- SnSiO₄ (space group No. 5): r2SCAN meta-GGA average volume per atom 17.7 Å3/atom
- NaLaO2 (space group I41/amd): DFT (PBEsol) average volume per atom 16.1 Å3/atom
- TaNbO₅ (space group No. 26): revPBE average volume per atom 12.8 Å3/atom
- BaSrBi (space group No. 44): DFT (PBEsol) average volume per atom 40.7 Å3/atom
- CsGeI3 (space group R3m): PET-MAD-S 1.6 (machine-learned potential) average volume per atom 44.2 Å3/atom; vs measured: volume = 42.79 Å³/atom (293 K, diffraction)
- BiYO2Te (space group I4mm): DFT-LDA average volume per atom 18.6 Å3/atom
- Fe3Ni5 (space group Amm2): DFT (PBEsol) average volume per atom 10.7 Å3/atom
- zinc-blende mercury(II) telluride: DFT (PBE) average volume per atom 36.9 Å3/atom; vs measured: volume = 33.50 Å³/atom (diffraction)
- niobium(IV) carbide (space group No. 187): DFT (PBEsol) average volume per atom 11.3 Å3/atom; vs measured: NbC (Fm-3m): volume = 11.16 Å³/atom (diffraction)
- WSeTe (space group No. 186): rVV10 average volume per atom 23.8 Å3/atom
- orthorhombic ZnSiN2 (space group Pna21): DFT (PBE) average volume per atom 10.6 Å3/atom
- Sn₇Ge (space group No. 215): DFT (PBE) average volume per atom 35.1 Å3/atom
- HfTiW₂O₈ (space group No. 1): DFT (PBEsol) average volume per atom 10.4 Å3/atom
- Mg₂CoRhNi₄C₂ (space group No. 139): DFT (PBEsol) average volume per atom 11.0 Å3/atom
- Zr₂NbMn₈Al (space group No. 156): DFT (PBE) average volume per atom 13.4 Å3/atom
- ZnSn2O5 (space group Cmcm): MACE-MPA-0+D3(BJ) (machine-learned potential) average volume per atom 13.3 Å3/atom
- Ga4Lu3InO12 (space group R3): DFT (PBEsol) average volume per atom 11.8 Å3/atom
- Ge₂Bi₂Te₅ (space group No. 8): DFT (PBEsol) average volume per atom 31.3 Å3/atom
- ZrTiSi₂ (space group No. 11): r2SCAN meta-GGA average volume per atom 16.3 Å3/atom
- wurtzite aluminum monophosphide: SevenNet-0 (machine-learned potential) average volume per atom 20.8 Å3/atom
- GeHfO₄ (space group No. 186): DFT (PBE) average volume per atom 25.7 Å3/atom; vs measured: GeHfO4 (I41/a): volume = 10.34 Å³/atom (diffraction)
- La3VO6 (space group P-62m): r2SCAN meta-GGA average volume per atom 20.1 Å3/atom
- Al2NP (space group R-3m): PET-OMat-S (machine-learned potential) average volume per atom 12.0 Å3/atom
- Pb3Ge3Si4 (space group Cm): PET-MAD-S 1.6 (machine-learned potential) average volume per atom 27.0 Å3/atom
- NiAs-type titanium monosulphide: MACE-MPA-0 (machine-learned potential) average volume per atom 14.8 Å3/atom; vs measured: volume = 15.18 Å³/atom (diffraction)
- Tl₄In₃GaSe₈ (space group No. 111): PET-OMAD-S (machine-learned potential) average volume per atom 26.7 Å3/atom
- hafnium(IV) chloride (space group No. 13): DFT-LDA average volume per atom 24.1 Å3/atom; vs measured: volume = 27.35 Å³/atom (diffraction)
- AlGa7As4Sb4 (space group Pm): AM05 average volume per atom 26.2 Å3/atom
- Cd₆Se₅S (space group No. 157): PBEsol+D3 average volume per atom 27.0 Å3/atom
- Sn₂Ge₃SeTe₄ (space group No. 8): DFT (PBE) average volume per atom 30.3 Å3/atom
- cubic perovskite calcium titanium trioxide: DFT (PBEsol) average volume per atom 11.4 Å3/atom; vs measured: CaTiO3 (Pnma): volume = 11.18 Å³/atom (diffraction)
- Al₂BN₃ (space group No. 36): r2SCAN+D4 average volume per atom 8.7 Å3/atom